r2SCAN+rVV10 gives the cesium rubidium gold chloride Cs$_4$RbAu$_2$Cl$_3$ in Amm2 a volume of 34.3 Å³/atom. r2SCAN predicts that La2C2I in P3121 has a volume of 24.1 Å³/atom. r2SCAN gives CsCl-type OsAl a volume of 13.5 Å³/atom. r2SCAN gives Cs$_2$GeBrCl$_3$ in Aem2 a volume of 36.9 Å³/atom. r2SCAN gives LiZnIn in P63/mmc a volume of 18.6 Å³/atom. r2SCAN predicts that the Pr-In-Sn compound PrInSn$_2$ in P4/mmm has a volume of 26.9 Å³/atom. r2SCAN predicts that the Zr-Fe-Bi compound Zr$_6$FeBi$_2$ in P$\bar{6}$2m has a volume of 22.3 Å³/atom. r2SCAN predicts that ordered Na$_{0.5}$Li$_{1.5}$Sn in P6$_3$/mmc has a volume of 22.1 Å³/atom. r2SCAN gives the Li-Cu-In compound LiCu$_4$In in F$\bar{4}$3m a volume of 13.9 Å³/atom. r2SCAN+D4 gives Si$_2$SeCl$_2$ in Cmcm a volume of 27.5 Å³/atom. r2SCAN gives AcSbO$_4$ in I4$_1$/a a volume of 15.5 Å³/atom. r2SCAN+U gives the potassium nickel oxide KNiO$_2$ in I$\bar{4}$2d a volume of 14.8 Å³/atom. HSE06 predicts that the lithium magnesium phosphide Li$_4$MgP$_2$ in R3m has a volume of 15.0 Å³/atom. r2SCAN+rVV10 gives the barium zinc selenide Ba$_2$ZnSe$_3$ in Pnma a volume of 29.5 Å³/atom. r2SCAN+rVV10 predicts that BaH$_2$S$_2$ in Cmc2$_1$ has a volume of 22.2 Å³/atom. r2SCAN predicts that the rhodium copper hydride RhCuH in P4/mmm has a volume of 9.4 Å³/atom. PBEsol gives the Y-Fe-Al compound YFe$_2$Al$_{10}$ in Cmcm a volume of 15.2 Å³/atom. r2SCAN gives Li2Ca2(CO3)3 in Amm2 a volume of 11.4 Å³/atom. r2SCAN+rVV10 predicts that the thorium titanium bromide ThTiBr$_8$ in P$\bar{4}$3m has a volume of 44.1 Å³/atom. r2SCAN predicts that the Ti-Cu-Al compound Ti$_2$CuAl$_5$ in P4/mmm has a volume of 14.9 Å³/atom. PBE predicts that BaHgGe$_2$Se$_6$ in P1 has a volume of 29.7 Å³/atom. r2SCAN gives YBCO (Ba2YCu3O7) a volume of 13.2 Å³/atom. When it is measured, the volume is 13.24 Å³/atom (diffraction). optB86b-vdW predicts that the potassium thallium chloride KTlCl$_2$ in P4/mmm has a volume of 31.6 Å³/atom. r2SCAN gives LiMgCdIn in F-43m a volume of 20.5 Å³/atom.